First-principles data

tetragonal LaOBr (lanthanum oxybromide) in P4/nmm | vdW-DF2 | average volume per atom 23.7 Å^3/atom [measured: volume = 21.07 Å³/atom (diffraction)]
α-potassium hydrogen difluoride in I4/mcm | SCAN | formation energy per atom -2.45 eV/atom [measured: formation enthalpy = -927.7 kJ/mol (298.15 K)]